First-principles data

compound  space group  system  functional  remark  result  observed
Bi2O2Te  I4/mmm  +1.6% biaxial strain in the (110) plane, other dimensions held  HSE06  without LO-TO splitting  top zone-centre optical mode 394 cm^-1  -
Lu4Si3GeS4  I-42m  -  r²SCAN  -  V/N 19 Å³ per atom  -
KC2S2  I4/mmm  -  r²SCAN  -  density ρ 1.715 g/cm3; average nearest-neighbor distance 1.931 Å; lattice parameter a 7.847 Å; unit-cell edge length c 8.003 Å; ⟨dNN⟩ (K site, 4-fold coordination) 3.422 Å  -
RaAl2Br6  R3  -  MS1  -  calculated minimum direct band gap 4.116 eV  -
HfPtSi  P-62m  -  r²SCAN  -  density ρ 13.85 g/cm3; average nearest-neighbor distance 2.556 Å; lattice parameter a 6.549 Å; unit-cell edge length c 3.890 Å; d_min(Pt–any atom) 2.456 Å  -
Mg2LaTaO6  R-3  -  SevenNet-0 (machine-learned potential)  without LO-TO splitting  top zone-centre optical mode 734 cm^-1  -
LiInSSe  I212121  -3% uniaxial strain along [100]  r²SCAN  -  calculated minimum direct band gap 2.345 eV  -
t-lanthanum niobate  -  -  LDA  doubtful: it includes the strain energy of another functional's geometry  formation energy from the elements -3.5 eV atom⁻¹  -
Li2HOCl  P4mm  -  r2SCAN+D3(BJ)  -  formation energy from the elements -1.9 eV atom⁻¹  -
In3BN2P2  P-4m2  -  PBEsol  -  lowest optical-branch frequency at the BZ center (negative for an imaginary mode) 66.41 cm^-1  -
karelianite (vanadium sesquioxide)  -  -2% biaxial strain in the (10-10) plane  MACE-MPA-0 (machine-learned potential)  -  V/N 10 Å³ per atom  unstrained V2O3 (R-3c): volume 9.91 Å³/atom (diffraction)
TaMoAuPt  Pmmm  on the lattice of TaMoRhPt  WC  -  calculated bandgap energy 0.0 eV  -
Li2YScSe2S2  P2/m  -  HSE06  -  calculated bandgap energy 2.4 eV  -
HfTi2AlB  P4/mmm  -  BEEF-vdW  without LO-TO splitting  top zone-centre optical mode 686 cm^-1  -
CuCNSe  P63mc  -  PBEsol  -  formation energy from the elements 0.3 eV atom⁻¹  -
Ta3TiCN3  P4mm  -  PBEsol+DMFT  -  maximum dynamically screened moment of a d shell in the paramagnetic state 0.105 μ_B; largest equal-time local magnetic moment of any d shell 1.452 μ_B; ratio of the quasiparticle effective mass to the band mass 1.057  -
CaGaH5  P21  -  r²SCAN  -  lowest optical-branch frequency at the BZ center (negative for an imaginary mode) 66.41 cm^-1; average ε∞ 4.333; long-wavelength refractive index n∞ averaged over polarisation directions 2.082  -
CaAg2SiSTe3  Cm  -  r2SCAN+D3(BJ)-ATM  without LO-TO splitting  top zone-centre optical mode 487 cm^-1  -
CdSbP  I212121  -  r²SCAN  -  V/N 27 Å³ per atom  -
ZrTi2Ni3Si3  P3m1  +3% biaxial strain in the (0001) plane  GW (G0W0@r2SCAN)  -  calculated minimum direct band gap 1.471 eV  -
alpha-NaBH4  F-43m  -  HSE06+BSE  -  electron–hole binding energy of the lowest direct excitonic state 1.363 eV; lowest optically allowed excitonic transition energy 6.645 eV; index of refraction at 589 nm (excitons included) 1.775  NaBH4 (Fm-3m): refractive index 1.542 (at 589 nm, 298 K)
B1 indium nitride  -  +3% uniaxial strain along [110], other dimensions held  MS-B86bl  -  N(E) within ~0.2 eV of EF 0.092 states/eV per atom; energy relative to the unstrained structure 9.331 meV/atom; tension-positive uniaxial stress 8.116 GPa  -
yttrium indium oxide  Pnma  at 3 GPa  r²SCAN  -  V/N 13 Å³ per atom  YInO3 (P63cm) at ambient pressure: volume 13.86 Å³/atom (diffraction)
NiAs-type SnCu  P63/mmc  -  WC  -  N(E) within ~0.2 eV of EF 0.320 states/eV per atom; Fermi velocity averaged over the Fermi surface 11.22 10⁵ m/s  -
PtNO2F6  Cmmm  -  rVV10  -  net magnetic moment μ 0.1 μB per atom  -
BeAl2Te2Se2  P1  -  PBEsol  -  formation energy from the elements -0.6 eV atom⁻¹  -
Y2ZnGeN4  I-4  on the lattice of Sc2ZnGeN4  HSE06  -  calculated bandgap energy 3.7 eV  -
GaAl3BAs5  R3m  -  HSE06  -  lattice parameter a 3.897 Å; unit-cell edge length c 48.16 Å; density ρ 4.215 g/cm3; average nearest-neighbor distance 2.340 Å; shortest bond length from As to its first coordination sphere 2.074 Å; longest As bond length in the first coordination shell 2.469 Å  -
NbZr5N6  P4/mmm  -  HSE06  -  N(E) within ~0.4 eV of EF 0.294 states/eV per atom  -
BeMn3Te4  P3m1  on the lattice of BeCd3Te4  MGGAC  -  largest atomic spin magnetic moment 4.554 μ_B  -
Zn3SiGe2P6  C2  -  r²SCAN  -  lattice parameter a 12.18 Å; b-axis lattice constant 5.341 Å; unit-cell edge length c 7.648 Å; density ρ 3.937 g/cm3; average nearest-neighbor distance 2.311 Å; lattice parameter β (conventional cell) 109.7 degrees  -
Cs2PtH2  I4/mmm  -  HSE06  -  lattice parameter a 4.504 Å; unit-cell edge length c 13.37 Å; density ρ 5.667 g/cm3; average nearest-neighbor distance 2.277 Å; mean nearest-neighbour (NN) distance of platinum for a coordination number of 2 1.669 Å  -